Calculated properties

compound, symmetry, case, theory, remark, result, observed
Ti6CBi2, I4/mmm, -, WC, doubtful: it includes the strain energy of another functional's geometry, heat of formation -0.3 eV/atom, -
In3PSb2, P-3m1, "S_{P}, 1 out of 4", r2SCAN meta-GGA, -, a-axis lattice constant 4.097 Å; c-axis lattice parameter 10.63 Å; average of the 6 shortest interatomic distances from the doping site 2.859 Å; volume change per atom 0.451 %, -
Mg2TeS, Cmmm, -, PET-MAD-S 1.6+D3(BJ) (machine-learned potential), -, heat of formation -1.3 eV/atom, -
CuAgMnSiS4, I-4, -, DD-r2SCANH, -, largest on-site spin moment 4.501 μB, -
AuInTe2, Pccm, "2D sheet, number of layers: 1", DFT-LDA, -, IP 5.6 eV, -
CaGeSeO6 (11-20), P312, slab thickness = 4.9 Å, MS0, -, EA 3.4 eV, -
LaPtAs, I41md, -, r2SCAN+SOC, -, calculated electronic band gap 0.0 eV, -
Sc2RuPd (110), P4/mmm, slab thickness = 4.6 Å, r2SCAN meta-GGA, -, D(E) averaged from about 0.2 eV below to about 0.2 eV above E_F 0.484 states/eV per atom, -
Ir3Ni7, C2/m, "neutral H_{i}, cell size N_atoms = 30", HSE06 hybrid DFT, -, D(E) averaged from about 0.4 eV below to about 0.4 eV above E_F 0.852 states/eV per atom, -
Y2O3, R-3c, -, DFT (PBEsol), -, volume per atom 14 Å3/atom, Y2O3 (Ia-3): volume = 14.91 Å³/atom (diffraction)
InGa2Te4, I-42m, "(101) surface, 10.9 Å film", HSE06 hybrid DFT, -, "calculated direct gap E_g,dir 0.340 eV", -
Ca2MnGe2, C2/m, "neutral H interstitial, 30-atom cell", DFT (PBEsol), -, largest displacement magnitude among host-lattice atoms 0.124 Å, -
MnRh6Al5 (010), Cmmm, slab thickness = 6.3 Å, DFT (PBEsol), doubtful, spin polarization near E_F 2.96 %, -
LaYAgCu (110), F-43m, slab thickness = 7.6 Å, r2SCAN meta-GGA, -, D(E) averaged from about 0.2 eV below to about 0.2 eV above E_F 0.975 states/eV per atom, -
Ba2IrNiZn6 (11-20), R-3m, slab thickness = 13.2 Å, optB88-vdW, doubtful: it includes the strain energy of another functional's geometry, surface energy 1.3 J/m^2, -
Ga2TeS, -, "Si_{Ga} (next to 1 Ga, 1 S and 2 Te) in a sheet, 1 out of 16", WC, -, calculated largest eigenvalue gap in the neighborhood of the Fermi level 1.177 eV; calculated energy separation between the highest filled and lowest empty states 0.000 eV, -
tetragonal ZnV2O4, -, "Ni_{V}, 1 out of 8", r2SCAN meta-GGA, not the ground state, a-axis lattice constant 5.914 Å; c-axis lattice parameter 8.375 Å; average of the 6 shortest interatomic distances from the doping site 2.057 Å, -
Sr7Ca3, P-1, -, HSE12s, -, calculated electronic band gap 0.0 eV, -
TiBi2 (010), Fddd, slab thickness = 7.6 Å, DFT-LDA, -, surface energy 1.0 J/m^2, -
InGa3N2Sb2, R3m, "(11-20) surface, 7.6 Å film", DFT (PBEsol), -, EA 4.4 eV, -
VWCr2 (110), Fm-3m, slab thickness = 8.3 Å, r2SCAN+rVV10, -, calculated electronic band gap 0.0 eV, -
half-Heusler TiRhSb, F-43m, "(110) surface, 8.6 Å film", r2SCAN meta-GGA, -, average nearest-neighbor distance ⟨d_NN⟩ 2.524 Å; height difference between the highest and lowest nuclei in the film 6.921 Å; minimum distance between any two atoms 2.391 Å, -
CdInGaSiAs4, I-4, -, WC, -, volume per atom 25 Å3/atom, -
rhodium(III) fluoride, Fd-3m, "O_{F}, 1 out of 24", r2SCAN meta-GGA, -, net magnetic moment of the simulation cell (spin only) 1 μB; largest on-site spin moment 0.433 μB, -